Computed values

| compound | symmetry | case | theory | remark | result | experiment |
|---|---|---|---|---|---|---|
| AgSrTeF | P4/nmm | - | HSE06 hybrid DFT | - | calculated minimum vertical gap between the valence and conduction bands 2.29 eV | - |
| rubidium azide | C2/m | - | r2SCAN+rVV10 | - | static k value 5 | - |
| Li-Ti-In compound LiTi2In3 | P4/mmm | - | anisotropic Eliashberg theory in PBEsol | - | critical temperature within the anisotropic Migdal–Eliashberg formalism 0.0 K | - |
| YMgPd2 | Fm-3m | wavelength: 633, thickness: 10 | GGA-PBEsol | - | lowest plasma energy ħω_p over all polarisations 6.19 eV; reflectance (633 nm) 55 %; negative of the ratio of the real to the imaginary part of the permittivity at 633 nm 0.65; CIELAB lightness 75; redness (a*) 1; b* (yellowness/blueness) 21 | - |
| SrPdAsP | Amm2 | - | r2SCAN+rVV10 | - | formation energy ΔEcp relative to the most competing phases 14 meV per atom; D(EF) 0.16 per eV per atom | - |
| CaTaN2 (calcium tantalum nitride) | R-3m | - | r2SCAN meta-GGA | - | formation energy ΔEcp relative to the most competing phases 21 meV per atom; D(EF) 0.31 per eV per atom | - |
| CsSb3Te2 | Cm | - | HSE06 hybrid DFT | - | calculated bandgap 0.8 eV | - |
| antimony pentafluoride | I4/m | - | r2SCAN meta-GGA | - | theoretical density 4.24 g/cm^3; cohesive energy per atom 3.56 eV atom⁻¹ | - |
| Ca2HgAsP | Cmc2_1 | - | the Wannier-Mott model (on r2SCAN's masses and permittivity) | - | exciton Bohr radius (Wannier-Mott model) 50.8 Å; exciton binding energy in the hydrogenic Wannier model 0.014 eV | - |
| SrPb(TeO3)2 | Pm | - | r2SCAN meta-GGA | - | ε∞ 4.46; lowest zone-centre optical mode frequency 38 1/cm; max. Gamma-point phonon frequency (incl. LO/TO splitting) 755 1/cm; lowest principal static relative permittivity 14.57 | - |
| kotulskite (PdTe) | P63/mmc | compare: mixture | DFT-LDA | - | LDA equilibrium volume 20.53 Å3/atom; LDA formation energy -0.379 eV atom⁻¹ | volume 21.17 Å³/atom (diffraction), formation enthalpy -39 kJ/mol (298 K) |
| CsICl2 | R-3m | - | r2SCAN+rVV10 | - | theoretical density 4.00 g/cm^3; formation energy ΔEcp relative to the most competing phases -52 meV per atom; cohesive energy per atom 2.60 eV atom⁻¹ | density 3.86 g/cm³ |
| ScNb4GaSi2 (scandium niobium gallium silicide) | C2/m | - | r2SCAN meta-GGA | - | atomic volume 17 Å3/atom | - |
| Pb2IBr2Cl | Pmc2_1 | - | DD-RSH-CAM with spin-orbit coupling | - | calculated bandgap 3.1 eV | - |
| MnScCrSe4 (manganese scandium chromium selenide) | P2/m | - | r2SCAN meta-GGA | the magnetic order is undecided | total magnetic moment per atom 1.1 μB/atom | - |
| Lu4Nb2O11 | R32 | - | r2SCAN meta-GGA | - | static k value 12 | - |